crystal & symmetry & theory & result & experiment \\
\hline
calcite-type GaBO3 & R-3c & MS2 & volume 8.6 Å³ per atom & volume 8.53 Å³/atom (100 K, diffraction) \\
Cr2O3 & R-3c, No. 167 & DFT (PBEsol) & lattice constant a 4.842 Å; lattice constant c 13.730 Å & a = 4.961 Å (corundum, 298 K) \\